Calculated properties

| Compound | Symmetry | Method | Remark | Result | observed |
|---|---|---|---|---|---|
| In4AlP3Sb2 | Imm2, no. 44 | HSE06 hybrid DFT | - | density 4.894 g/cm³; mean distance to the nearest neighbour 2.556 Å; lattice constant a 4.271 Å; lattice constant b 21.49 Å; lattice constant c 6.082 Å; mean distance from Sb to its 4 nearest neighbours 2.751 Å | - |
| Zr3Ti2Pt | Cmmm | r2SCAN meta-GGA | - | density 8.025 g/cm³; mean distance to the nearest neighbour 2.892 Å; lattice constant a 4.524 Å; lattice constant b 14.46 Å; lattice constant c 3.570 Å; mean distance from Ti to its 14 nearest neighbours 3.131 Å | - |
| TiPt3S3Te3Se2 | Cm, no. 8 | r2SCAN+D3(BJ) | - | density 7.903 g/cm³; mean distance to the nearest neighbour 2.481 Å; lattice constant a 23.32 Å; lattice constant b 3.705 Å; lattice constant c 6.274 Å; β of the conventional cell 100.2 ° | - |
| Cd4SnGe3As8 | I-4m2, no. 119 | r2SCAN meta-GGA | - | density 5.493 g/cm³; mean distance to the nearest neighbour 2.526 Å; lattice constant a 8.251 Å; lattice constant c 12.31 Å; mean distance from Ge to its 4 nearest neighbours 2.494 Å; mean distance from Sn to its 4 nearest neighbours 2.625 Å | - |
| VFe3 | Fmmm, no. 69 | r2SCAN meta-GGA | doubtful | density 7.445 g/cm³; mean distance to the nearest neighbour 2.440 Å; mean distance from Fe to its 12 nearest neighbours 2.597 Å | - |
| A15 Nb3Ga | Pm-3n, no. 223 | r2SCAN meta-GGA | - | density 8.416 g/cm³; mean distance to the nearest neighbour 2.657 Å; lattice constant a 5.161 Å; mean distance from Ga to its 12 nearest neighbours 2.885 Å | a = 5.163 Å |
| Zn2Cu3NiSe8 | Imm2, no. 44 | r2SCAN meta-GGA | - | density 6.124 g/cm³; mean distance to the nearest neighbour 2.363 Å; lattice constant a 7.266 Å; lattice constant b 7.345 Å; lattice constant c 10.28 Å; mean distance from Zn to its 4 nearest neighbours 2.554 Å | - |
| NiPtSi2 | Pmn21, no. 31 | r2SCAN meta-GGA | - | density 9.470 g/cm³; mean distance to the nearest neighbour 2.347 Å; lattice constant a 3.484 Å; lattice constant b 5.367 Å; lattice constant c 5.814 Å; mean distance from Ni to its 10 nearest neighbours 2.581 Å | - |
| MgZn2Cd3SeSTe4 | Cm | r2SCAN meta-GGA | - | density 5.185 g/cm³; mean distance to the nearest neighbour 2.619 Å; lattice constant a 19.10 Å; lattice constant b 4.404 Å; lattice constant c 8.713 Å; β of the conventional cell 103.2 ° | - |
| RhAl3 | Pnma, no. 62 | DFT (PBEsol) | - | density 4.892 g/cm³; mean distance to the nearest neighbour 2.517 Å; lattice constant a 7.009 Å; lattice constant b 7.610 Å; lattice constant c 4.680 Å; mean distance from Al to its 12 nearest neighbours 2.849 Å | - |
| Sb4AsPTeS3 | Cm, no. 8 | HSE06+D3 | - | density 5.366 g/cm³; mean distance to the nearest neighbour 2.469 Å; lattice constant a 10.90 Å; lattice constant b 3.963 Å; lattice constant c 12.71 Å; β of the conventional cell 113.0 ° | - |
| In2AlGa3As4Sb2 | P1, no. 1 | r2SCAN meta-GGA | - | density 5.259 g/cm³; mean distance to the nearest neighbour 2.517 Å; lattice constant a 7.284 Å; lattice constant b 7.311 Å; lattice constant c 7.320 Å; mean distance from Al to its 4 nearest neighbours 2.532 Å | - |
| In2Ga4Te3SSe2 | Cm, no. 8 | r2SCAN+D3(BJ) | - | density 5.134 g/cm³; mean distance to the nearest neighbour 2.528 Å; lattice constant a 17.50 Å; lattice constant b 3.977 Å; lattice constant c 10.53 Å; β of the conventional cell 107.3 ° | - |
| Nb4Fe2NiPtSn4 | I-4, no. 82 | HSE06 hybrid DFT | - | density 9.332 g/cm³; mean distance to the nearest neighbour 2.545 Å; lattice constant a 6.003 Å; lattice constant c 11.97 Å; mean distance from Pt to its 8 nearest neighbours 2.664 Å; mean distance from Ni to its 8 nearest neighbours 2.597 Å | - |
| MgZnW2N4 | Imm2, no. 44 | r2SCAN meta-GGA | - | density 10.87 g/cm³; mean distance to the nearest neighbour 2.133 Å; lattice constant a 2.913 Å; lattice constant b 21.37 Å; lattice constant c 5.038 Å; mean distance from Mg to its 6 nearest neighbours 2.165 Å | - |
| Hf3TaS2Te6 | P2/m | r2SCAN+D3(BJ) | - | density 7.650 g/cm³; mean distance to the nearest neighbour 2.698 Å; lattice constant a 9.341 Å; lattice constant b 3.786 Å; lattice constant c 9.491 Å; β of the conventional cell 90.88 ° | - |
| BaAgAuF12 | Pmm2 | HSE06+D3 | - | density 4.265 g/cm³; mean distance to the nearest neighbour 1.949 Å; lattice constant a 5.869 Å; lattice constant b 6.779 Å; lattice constant c 6.557 Å; mean distance from Au to its 6 nearest neighbours 1.904 Å | - |
| Pu4O4ICl3 | I4mm, no. 107 | DFT (PBEsol) | - | density 8.928 g/cm³; mean distance to the nearest neighbour 2.551 Å; lattice constant a 5.467 Å; lattice constant c 15.85 Å; mean distance from Cl to its 18 nearest neighbours 3.538 Å; mean distance from I to its 18 nearest neighbours 3.638 Å | - |
| BaSrNi2O6 | P-6m2, no. 187 | HSE06 hybrid DFT | - | density 5.787 g/cm³; mean distance to the nearest neighbour 2.034 Å; lattice constant a 5.527 Å; lattice constant c 4.755 Å; mean distance from Ba to its 12 nearest neighbours 2.868 Å; mean distance from Sr to its 12 nearest neighbours 2.866 Å | - |
| SnSiS2Te2 | P21, no. 4 | r2SCAN+D3(BJ) | - | density 4.055 g/cm³; mean distance to the nearest neighbour 2.314 Å; lattice constant a 6.935 Å; lattice constant b 8.002 Å; β of the conventional cell 112.1 °; mean distance from Si to its 2 nearest neighbours 2.133 Å | - |
| Ca2Zn7Cu5Ge4 | Fmm2, no. 42 | r2SCAN meta-GGA | - | density 6.666 g/cm³; mean distance to the nearest neighbour 2.584 Å; lattice constant a 8.066 Å; lattice constant b 8.087 Å; lattice constant c 17.51 Å; mean distance from Cu to its 6 nearest neighbours 2.549 Å | - |
| Ba5SrLu4O10Te2 | I4mm, no. 107 | HSE06 hybrid DFT | - | density 7.061 g/cm³; mean distance to the nearest neighbour 2.462 Å; lattice constant a 6.167 Å; lattice constant c 23.37 Å; mean distance from Sr to its 4 nearest neighbours 2.576 Å; mean distance from Ba to its 4 nearest neighbours 2.865 Å | - |
| Mg3LaY2Ag3 | Amm2, no. 38 | r2SCAN meta-GGA | - | density 5.404 g/cm³; mean distance to the nearest neighbour 2.930 Å; lattice constant a 4.022 Å; lattice constant b 13.70 Å; lattice constant c 7.956 Å; mean distance from La to its 11 nearest neighbours 3.363 Å | - |
| Sc8Ir4ZnIn | C2/m | r2SCAN meta-GGA | - | density 7.937 g/cm³; mean distance to the nearest neighbour 2.728 Å; lattice constant a 14.96 Å; lattice constant b 4.628 Å; lattice constant c 8.040 Å; β of the conventional cell 100.3 ° | - |